## Ba₂AgSbO₆ (I4/m, #87)
PBEsol results
elastic stiffness c33: 120.8 GPa
elastic stiffness c44: 21.55 GPa
ν_H: 0.344
longitudinal sound speed in the polycrystalline material: 4.842 km s⁻¹
aggregate shear-wave velocity V_S: 2.361 km s⁻¹
θ_D^el: 324.6 K

## zirconium monotelluride (ZrTe), (110) slab, ~10 Å thick, outermost Te replaced by S
r²SCAN results
workfunction: 3.54 eV

## CaMg₂S₃ (Immm, #71), (0 1 0) slab, 8.1 Å thick film
HSE06 results
ionization potential: 5.83 eV

## Mg2SnGeN4 (Pmn21), Au substituting for Mg, 1 in 8
r²SCAN results
lattice parameter along the a axis: 6.550 Å
unit-cell edge length b: 5.938 Å
c-axis length: 5.323 Å
avg. dopant–NN distance (4 neighbors): 2.282 Å
change in average atomic volume: 1.569 %

## ErMn₂Si₂ (I4/mmm, #139)
r²SCAN results
remark: doubtful: the run may have ended in a false, metastable or unconverged electronic or spin state
DOS within ~0.2 eV of E_F: 1.276 states/eV per atom
electron spin polarization in an energy window around E_F: -74.21 %

## Ag₂CdP₂S₆ (C2/c, #15), isolated sheet, 1 monolayer
HSE03 results
calculated bandgap energy: 2.97 eV
expt.: bulk Ag2CdP2S6 (C2/c): band gap = 2.49 eV (298 K, diffuse reflectance)

## MgTi2Mo (P4/mmm), (110) surface, 11.4 Å film
WC results
workfunction: 3.80 eV

## MgIrCuAl (F-43m), Pd substituting for Ir, 1 in 8
PBEsol results
substitution energy E_sub: -0.31 eV